Computed values

1. Ca2BiAs (P4/mmm): r2SCAN+rVV10 (remark: elastically unstable) second-order elastic constant C11 42.1 GPa, second-order elastic constant C12 83.6 GPa, second-order elastic constant C13 17.1 GPa, second-order elastic constant C33 109 GPa, second-order elastic constant C44 10.9 GPa, second-order elastic constant C66 3.9 GPa
2. CsNa2TlF6 (R3): DFT (r2SCAN) hull distance 51 meV per atom, cohesive energy Ec 3.62 eV/atom, density 4.87 g/cm3, SOC-corrected formation energy -2.590 eV/atom
3. Ta2CoIrGe2 (Pm): DFT (r2SCAN) electron effective mass 1.90 m0
4. SrCaCuSi3 (Fmmm): DFT (r2SCAN) imaginary part of the dielectric constant due to interband transitions at 3 eV 13, imaginary part of the dielectric constant due to interband transitions at 5 eV 7.0
5. LaPdAuSn (P-6m2): DFT (r2SCAN) cell volume per atom 23.1 Å^3/atom
6. NiMn5(PO4)6 (R3): hybrid DFT (HSE06) magnitude of the largest Mn magnetic moment within atomic spheres 4.35 Bohr magnetons, magnitude of the largest Ni magnetic moment within atomic spheres 1.73 Bohr magnetons
7. FeAu2CrS4 (P-3m1): DFT (r2SCAN) E_f -0.54 eV/atom
8. GaS (Pnnm): DFT (r2SCAN) cell volume per atom 22.8 Å^3/atom [measured: GaS (P63/mmc): volume = 21.57 Å³/atom (diffraction)]
9. Ba3Ca2Sb4 (C2/m), recoil-free γ-ray resonance absorption by antimony-121: r2SCAN+rVV10 mean IS (vs. InSb) 0.96 mm/s
10. Hf2Ni3Cu4 (C2/m): DFT (r2SCAN) bulk resistivity times mean free path along the axis where the product is largest 25.2 ×10⁻¹⁶ Ω m²
11. Na2GaAlTe4 (I-4): r2SCAN+rVV10 conduction-band density-of-states effective mass 1.1 m0, conduction band effective density of states Nc at 300 K 2.7e+19 per cm³, splitting between the lowest and second-lowest conduction bands 0.91 eV, mh 0.58 m0, m*_DOS,h 0.59 m0, hole effective density of states (Nv) at 300 K 1.1e+19 per cm³
12. InSb2S4Cl (C2/m): r2SCAN+rVV10 mean atoms-in-molecules (AIM) basin volume for In 14.9 Å³, mean atoms-in-molecules (AIM) basin volume for Sb 22.1 Å³, mean atoms-in-molecules (AIM) basin volume for S 25.9 Å³, mean atoms-in-molecules (AIM) basin volume for Cl 30.9 Å³